We ran rev-vdW-DF2 on cubic Co3Al2Si3O12 (Ia-3d, no. 230) and found that its volume is 9.5 Å³ per atom. In experiments on it, the volume is 9.40 Å³/atom (diffraction).